Formula & Symmetry & System & Method & Volume [Å³/atom] & experiment \\
\hline
MnS2 (manganese disulphide) & Pa-3, No. 205 & - & MACE-MPA-0 (machine-learned potential) & 14 & - \\
GeSi2 & P3m1, No. 156 & -3% axial strain in the [0001] direction & Tersoff (force field) & 20 & - \\
ordered Mg0.5Zn0.5O & P4/mmm, No. 123 & +1.5% biaxial strain parallel to (001) & vdW-DF-cx & 10 & - \\
WGeO4 & I-4m2, No. 119 & - & RPBE & 15 & - \\
ordered GaP0.5Sb0.5 & R3m, No. 160 & -1% biaxial strain parallel to (0001) & DFT (PBEsol) & 24 & - \\
HgZnAsBr & R3m, No. 160 & - & MACE-MPA-0 (machine-learned potential) & 31 & - \\
In2GaAsSb2 & Imm2, No. 44 & +2.25% axial strain in the [010] direction & PET-OMAD-S+D3(BJ) (machine-learned potential) & 29 & - \\
ordered Ta0.5Nb0.5O2 & Cmmm, No. 65 & - & MACE-MPA-0 (machine-learned potential) & 12 & - \\
Ca2AuN & Fm-3m & at 10 GPa & MACE-MPA-0 (machine-learned potential) & 18 & Ca2AuN (Cmcm) at ambient pressure: volume = 19.89 Å³/atom (diffraction) \\
K2YTe2F & Cmmm, No. 65 & - & PET-MAD-S 1.6 (machine-learned potential) & 31 & - \\
TiTaCo8Cu2 & R3m, No. 160 & -2% axial strain in the [0001] direction & DFT (PBEsol) & 11 & - \\
Ga2Al2GeO8 & Cm, No. 8 & -2% axial strain in the [001] direction & DFT (PBEsol) & 10 & - \\
InAsAlN3 & P21 & - & PET-OMat-S+D3(BJ) (machine-learned potential) & 13 & - \\
Ga5ScN6 & Cm, No. 8 & - & GFN1-xTB (tight binding) & 12 & - \\
ordered Sc0.5Al0.5N & Cm, No. 8 & -0.5% biaxial strain parallel to (010) & PET-MAD-S 1.6+D3(BJ) (machine-learned potential) & 12 & - \\
ilmenite-type LiNbO3 & R-3 & at 12 GPa & PET-OMAD-S (machine-learned potential) & 10 & LiNbO3 (R-3) at ambient pressure: volume = 11.26 Å³/atom (diffraction) \\